Simulation summary

Within SCAN, ceria (CeO2) in Fm-3m is found to have an enthalpy of formation of -3.8 eV/atom. Experimentally, CeO2 (Fm-3m) has a formation enthalpy of -1090 kJ/mol, or -3.767 eV/atom (powder, calorimetry).

bixbyite In2O3 was studied in r²SCAN+D3, where its enthalpy of formation equals -1.9 eV/atom. Experimentally, it has a formation enthalpy of -1.92 eV/atom (bixbyite).

Within MS2, C15 Pt2Tm is found to have an enthalpy of formation of -1.1 eV/atom.

Within DFT-r2SCAN, Co3Nb in P63mc is found to have an enthalpy of formation of 0.0 eV/atom. When Co3Nb (phase not stated) is measured, the formation enthalpy is -14.1 kcal/mol (298 K).

Zn2CaP2 in P-3m1 was studied in DFT-r2SCAN, where its enthalpy of formation equals -0.9 eV/atom.

Within RPBE, beta-Na2S2 in P63/mmc is found to have an enthalpy of formation of -0.8 eV/atom. When Na2S2 (P63/mmc) is measured, the formation enthalpy is -398 kJ/mol (powder, 298.15 K, experimental value quoted from the National Bureau of Standards tables).

rhombohedral CsGeBr3 in R3m was studied in DFT-PBEsol, where its enthalpy of formation equals -1.1 eV/atom.

InGdBa2Se5 in Cmc21 was studied in HSE06+D3, where its enthalpy of formation equals -1.9 eV/atom.

Within HSE06+D3, cubic SrF2 in Fm-3m is found to have an enthalpy of formation of -4.2 eV/atom. As measured, SrF2 (Fm-3m) has a formation enthalpy of -1215 kJ/mol (298 K).

Eu3S4 in I-43d was studied in LAK, where its enthalpy of formation equals -2.1 eV/atom.

Cs2SO4 in Pnma was studied in DFT-r2SCAN, where its enthalpy of formation equals -2.0 eV/atom. In the lab, it shows a formation enthalpy of -1443 kJ/mol (orthorhombic).

In3La in Pm-3m was studied in DFT-HSE06, where its enthalpy of formation equals -0.6 eV/atom. Measurements on it find a formation enthalpy of -209 kJ/mol, or -0.542 eV/atom (AuCu3 type, 298 K, calorimetry).

Within vdW-DF3-opt2, Ca3Ga3TaSi2O14 in P321 is found to have an enthalpy of formation of -2.8 eV/atom.

Within B3LYP, Ag7PbP3S12 in P21/c (remark: it relaxed far from the starting structure) is found to have an enthalpy of formation of -0.3 eV/atom.

CaTa2O6 in Pnma was studied in HSE06+D3, where its enthalpy of formation equals -3.1 eV/atom.

Within vdW-DF-cx, α-B6O is found to have an enthalpy of formation of -0.7 eV/atom.